DFT results

At the GGA-PBEsol level, La4 Rh1 Zn3 (Pmm2) shows a heat of formation of -0.35 eV/atom. According to PET-OMat-S (machine-learned potential), silicon carbide (P-4m2) ((001) biaxial strain, ε = -0.5%) has a cell volume per atom of 10.7 Å^3/atom. In the lab, unstrained SiC (R3m) shows a volume of 10.35 Å³/atom (diffraction).